First-principles data

MgHgTe2 [P-4m2], neutral Li interstitial, 32-atom cell, from the pure elements
functional: PET-OMat-S (machine-learned potential)
defect formation energy: -0.91 eV

Mg2FeTaO6 [R3]
functional: r2SCAN
remark: not the ground state
unit-cell parameter a: 5.136 Å
c: 13.89 Å

Pd5Se8 [I-4m2]
functional: LAK
near-Fermi-level density of states (DOS, window half-width ≈ 0.4 eV): 0.364 states/eV per atom

Pd2In3 [P-3m1]
functional: r2SCAN
remark: doubtful
near-Fermi-level density of states (DOS, window half-width ≈ 0.4 eV): 0.302 states/eV per atom

LuSc3Ni2Ga2 [I4mm]
functional: SevenNet-0 (machine-learned potential)
volume: 18.0 Å^3/atom

Ru7B3 [P63mc], P substituting for B (P_B), with 8.33% phosphorus
functional: r2SCAN
near-Fermi-level density of states (DOS, window half-width ≈ 0.4 eV): 0.843 states/eV per atom

(100) ordered SnS0.2Se0.8 surface [C2/m], film thickness 12.1 Å
functional: r2SCAN
ionisation energy: 4.93 eV

Ca3Ru4Ge4 [I-43m]
functional: HSE06
near-Fermi-level density of states (DOS, window half-width ≈ 0.4 eV): 0.368 states/eV per atom

CuTaO3 [C2/m], S substituting for O (S_O) (next to 1 Cu and 2 Ta), with 8.33% sulfur
functional: PBEsol0+SOC
calculated largest spacing between adjacent energy levels near the Fermi level: 3.301 eV
calculated E_gap (HOMO-LUMO): 3.301 eV
expt.: undoped CuTaO3 (R-3c): band gap 2.23 eV (powder, diffuse reflectance)

MnPt12In3 [P4/mmm]
functional: PBEsol+DMFT
largest long-lived d-shell local moment in the paramagnetic state: 3.908 Bohr magnetons
largest instantaneous d-shell moment m_inst: 4.017 Bohr magnetons

(11-20) Hf4AuZnC2 surface [P-6m2], film thickness 6.5 Å
functional: HSE06
near-Fermi-level density of states (DOS, window half-width ≈ 0.2 eV): 0.486 states/eV per atom

(11-20) Rb2NaIrCl6 surface [P-3m1], film thickness 10.5 Å
functional: PBEsol
specific surface energy: 0.16 J m-2